Q: What does DFT (PBEsol) give for ordered TlGaSe0.5Te1.5 (Fmm2, #42) (-1% biaxial strain in the (100) plane)?
A: The volume per atom is 28 Å^3/atom.

Q: What does rev-vdW-DF2 give for SnTiMoSe6 (P3m1)?
A: The volume per atom is 23 Å^3/atom.

Q: What does DFT-LDA give for GeSi3Sn2 (Imm2, #44)?
A: The volume per atom is 24 Å^3/atom.

Q: What does PET-MAD-S 1.6 (machine-learned potential) give for GePb3Si6 (R3m, #160)?
A: The volume per atom is 26 Å^3/atom.

Task: estimate the DFT (PBE) result for aluminum oxide (R3m, #160).
Answer: volume per atom 9 Å^3/atom
When Al2O3 (R-3c) is measured, the volume is 8.47 Å³/atom (diffraction).

Task: estimate the DFT (PBE) result for Al2BiLaO6 (P4/nbm, #125).
Answer: volume per atom 11 Å^3/atom

Q: What does LAK give for cubic CsGeBr3 (Pm-3m)?
A: The volume per atom is 35 Å^3/atom.

Task: estimate the DFT (PBEsol) result for Ba2O6PbZr (I4/m, #87) (+0.8% biaxial strain in the (001) plane).
Answer: volume per atom 15 Å^3/atom

Q: What does DFT (PBE) give for rock-salt tin(II) telluride?
A: The volume per atom is 33 Å^3/atom.
As measured, it has a volume of 31.45 Å³/atom (diffraction).

Task: estimate the PET-OMat-S (machine-learned potential) result for As4B3Ga (R3m, #160).
Answer: volume per atom 16 Å^3/atom

Task: estimate the r2SCAN meta-GGA result for L12 La3In (Pm-3m) (-1% biaxial strain in the (110) plane).
Answer: volume per atom 32 Å^3/atom
In the lab, unstrained La3In (Pm-3m) shows a volume of 32.88 Å³/atom (diffraction).

Task: estimate the DFT (PBE) result for B1-MoN (Fm-3m).
Answer: volume per atom 10 Å^3/atom
Experiment gives MoN (P63mc) a volume of 10.01 Å³/atom (diffraction).

Task: estimate the DFT (PBE) result for W3Co3GeSi2 (P-62m).
Answer: volume per atom 13 Å^3/atom

Task: estimate the GFN1-xTB (tight binding) result for Ga4As3P (Pmm2).
Answer: volume per atom 24 Å^3/atom

Task: estimate the r2SCAN meta-GGA result for BIn2OV4 (P-3m1, #164).
Answer: volume per atom 14 Å^3/atom

Q: What does PET-OMAD-S (machine-learned potential) give for CNZr2 (P3m1, #156)?
A: The volume per atom is 12 Å^3/atom.

Task: estimate the PET-OMAD-S (machine-learned potential) result for InAlSb2 (P3m1) (+1% uniaxial strain along [11-20]).
Answer: volume per atom 32 Å^3/atom

Task: estimate the PET-OMat-S (machine-learned potential) result for KP2BiSe6 (P21).
Answer: volume per atom 29 Å^3/atom
As measured, KP2BiSe6 (P21) has a volume of 27.13 Å³/atom (diffraction).

Q: What does PET-OMAD-S (machine-learned potential) give for CdZnO2 (P3m1) (at 5 GPa)?
A: The volume per atom is 13 Å^3/atom.

Q: What does PET-MAD-S 1.6 (machine-learned potential) give for Ti3VSi2Ge2 (Pmmm) (+1.6% biaxial strain in the (001) plane)?
A: The volume per atom is 15 Å^3/atom.

Q: What does DFT (PBE) give for CNNb2 (Imm2, #44) (+1.5% biaxial strain in the (001) plane)?
A: The volume per atom is 11 Å^3/atom.

Task: estimate the rev-vdW-DF2 result for Ge3O8Pb5 (Cm, #8) (at 1 GPa).
Answer: volume per atom 17 Å^3/atom

Task: estimate the PET-OMat-S (machine-learned potential) result for C7GeSi8 (Pm, #6) (-1% biaxial strain in the (100) plane).
Answer: volume per atom 11 Å^3/atom

Q: What does RPBE give for GeS (R3m) (remark: doubtful: it relaxed to a cell whose proportions differ from the given one's by over 8%)?
A: The volume per atom is 23 Å^3/atom.
In the lab, GeS (Pnma) shows a volume of 20.54 Å³/atom (diffraction).

Q: What does MACE-MPA-0 (machine-learned potential) give for TiCo2Al (P4/mmm)?
A: The volume per atom is 12 Å^3/atom.

Q: What does r2SCAN meta-GGA give for Th2Zn (I4/mcm, #140)?
A: The volume per atom is 27 Å^3/atom.
Measurements on Th2Zn (I4/mcm) find a volume of 27.15 Å³/atom (diffraction).

Q: What does DFT-LDA give for Al2S2Se (P-3m1, #164)?
A: The volume per atom is 21 Å^3/atom.

Q: What does DFT-LDA give for CsF6KW (P4_2/mmc, #131)?
A: The volume per atom is 16 Å^3/atom.

Q: What does DFT (PBE) give for O9Ru2Sr3Ti (Cmmm, #65) (+1.5% uniaxial strain along [100])?
A: The volume per atom is 12 Å^3/atom.

Q: What does DFT (PBEsol) give for Pb2ZrTiO6 (P4mm) (+1.6% uniaxial strain along [100])?
A: The volume per atom is 14 Å^3/atom.

Task: estimate the DFT (PBE) result for Pb6S3Se2Te (P4/mmm, #123).
Answer: volume per atom 30 Å^3/atom

Q: What does LAK give for LuAP (R3c, #161) (+1.6% biaxial strain in the (0001) plane)?
A: The volume per atom is 10 Å^3/atom.